First-principles data

With GGA-PBEsol, we obtain for fergusonite NbLaO4 (space group C2/c, monoclinic) (-1% (010) biaxial strain) a calculated E_gap of 3.59 eV. In the lab, unstrained NbLaO4 (monoclinic fergusonite, C2/c) shows a band gap of 4.35 eV (powder, UV-vis diffuse reflectance).